CuAg5Sn2 [Pm], -1% uniaxial strain along [001]; DFT (PBEsol); volume: 17.4 Å³/atom
Cs2PdO2 [Immm, #71]; r2SCAN meta-GGA; volume: 20.5 Å³/atom
ordered Hf1.5Ti0.5Pt3 [Amm2, #38], (001) biaxial strain, ε = -1%; DFT (PBEsol); volume: 16.6 Å³/atom
SrS [Pm-3m], at 1.5 GPa; SevenNet-l3i5 (machine-learned potential); volume: 24.0 Å³/atom; vs experiment: SrS (Fm-3m) at ambient pressure: volume = 27.26 Å³/atom (diffraction)
VOF2 (vanadyl difluoride) [Imm2, #44], parallel magnetic moments; rev-vdW-DF2; volume: 12.1 Å³/atom
HfTaV2O6 [R3, #146], at a pressure of 10 GPa; DFT (PBEsol); volume: 10.4 Å³/atom
ordered Mg0.5Hg0.25Cd0.25Se [P3m1, #156]; PET-OMat-S+D3(BJ) (machine-learned potential); volume: 27.5 Å³/atom
Cs2ScAlF4Cl4 [I4/mmm, #139]; DFT (PBEsol); volume: 21.9 Å³/atom